DFT results

HgZn3S4 (R3m) was studied in r2SCAN meta-GGA, where its ΔH_f equals -0.78 eV atom⁻¹. Within PET-MAD-S 1.6 (machine-learned potential), MoZrTa2Si2 (Fmm2, orthorhombic) is found to have a mean atomic volume of 16.3 Å3/atom. Within DFT (PBEsol), rhombohedral nickel carbide (biaxial ε_∥ = +2.4%, (0001) plane) is found to have a computed band gap of 0.00 eV. RbInAsH (P3m1) was studied in WC, where its ΔH_f equals -0.32 eV atom⁻¹. Within EV93, ordered Hg0.25Zn0.75Te (P-43m, cubic) (remark: doubtful) is found to have a mean clamped-ion dielectric constant of 9.030 and a directionally averaged long-wavelength refractive index of 3.005. Within WC, HfV2WN4 (Pmm2, orthorhombic) is found to have an average DOS within approximately ±0.2 eV of the Fermi level of 0.380 states/eV per atom. Within DFT-LDA, ordered Ba0.25Sr0.75HN (Imm2, orthorhombic) is found to have a ΔH_f of -0.92 eV atom⁻¹. In experiments on AgGaSe2 (I-42d), the volume is 24.42 Å³/atom (diffraction). Within DFT (PBEsol), AgGaSe2 (P-4m2) is found to have a mean atomic volume of 24.3 Å3/atom. MgSe2 (Pnnm, orthorhombic) was studied in DFT (PBEsol) (remark: without LO-TO splitting), where its maximum zone-center phonon frequency (no LO-TO splitting) equals 273 cm^-1. MgHg2Zn2Te5 (R3m) was studied in PBE0-1/3, where its computed band gap equals 2.21 eV. Hf2N2O (C2/m, monoclinic) was studied in PBEsol0, where its computed smallest valence-to-conduction band gap at the same k-point equals 3.744 eV. TlAt (thallium astatide) (Fm-3m, cubic) was studied in WC+SOC, where its computed smallest valence-to-conduction band gap at the same k-point equals 1.050 eV.